Within r2SCAN+rVV10, Pd2SeS3 in P21 (-1.6% biaxial strain in the (001) plane) is found to have a longest Se–neighbour distance in the first coordination sphere of 2.425 Å and a strain perpendicular to the (001) plane of 2.886 %.
the Pd-Cu compound PdCu in Pmmn was studied in LDA, where its volume equals 12.7 Å³/atom. Measurements on PdCu (Pm-3m) find a volume of 13.34 Å³/atom (diffraction).
Within MACE-MPA-0 (machine-learned potential), the Ru-Rh-Co-Ni compound Ru₂RhCo₄Ni in P4/mmm is found to have a formation energy per atom of 0.15 eV atom⁻¹.
Within r²SCAN, Ir₂Te (iridium telluride) in P6₃/mmc is found to have a ρ_calc of 15.23 g/cm^3, an average nearest-neighbour interatomic distance of 2.667 Å, a lattice parameter along the a axis of 4.035 Å, a length of lattice vector c of 7.922 Å and a ⟨d_NN⟩ (Ir site, 7-fold coordination) of 2.674 Å.
SiSeS in Pccm was studied in HSE06+D3, where its ρ_calc equals 2.750 g/cm^3, its average nearest-neighbour interatomic distance equals 2.200 Å, its lattice parameter along the a axis equals 5.702 Å, its lattice parameter b equals 10.39 Å and its length of lattice vector c equals 5.672 Å. Measurements on SiSeS (phase not stated) find a density of 2.63 g/cm³ (orthorhombic, shock-synthesised).
Within GGA-PBEsol, V2IrRh in Cmmm is found to have a N(E) within ~0.2 eV of E_F of 0.741 states/eV per atom.
the Ca-Zn-Al-Ga compound Ca₂Zn₄AlGa₃ in C222 was studied in r²SCAN, where its volume equals 18.8 Å³/atom.
Within r²SCAN, SrPbCu4O6 in C2/m (-1.5% uniaxial strain along [100]) is found to have a strain energy E_s of 2.044 meV atom⁻¹ and a σ (uniaxial, tension positive) of -3.171 GPa.
Within r²SCAN, TlRuCrO₆ (thallium ruthenium chromium oxide) in P312 is found to have a net magnetic moment μ of 0.54 μB/atom.
Within AM05, NaPbRhH₆ (sodium lead rhodium hydride) in F-43m is found to have a volume of 11.1 Å³/atom.
Within rVV10, CBrN in Imm2 is found to have a volume of 23.2 Å³/atom.
Within MACE-MPA-0 (machine-learned potential), the Mg-Ta-Co compound MgTaCo₂ in Fm-3m is found to have a bulk modulus of 174 GPa.
Mn₂Ti₂CSi₂ in I4/mmm was studied in r²SCAN (remark: doubtful; without LO-TO splitting), where its top zone-centre optical mode equals 803 cm-1.
Within r²SCAN, Ti7Te in Fm-3m (at 12 GPa) is found to have a N(E) within ~0.2 eV of E_F of 1.155 states/eV per atom.
WMoSSe₂Te in P3m1 (-1% (0001) biaxial strain) was studied in BEEF-vdW, where its volume equals 22.2 Å³/atom.
Within LDA, TaPt5 in C2/m is found to have a N(E) within ~0.2 eV of E_F of 0.642 states/eV per atom.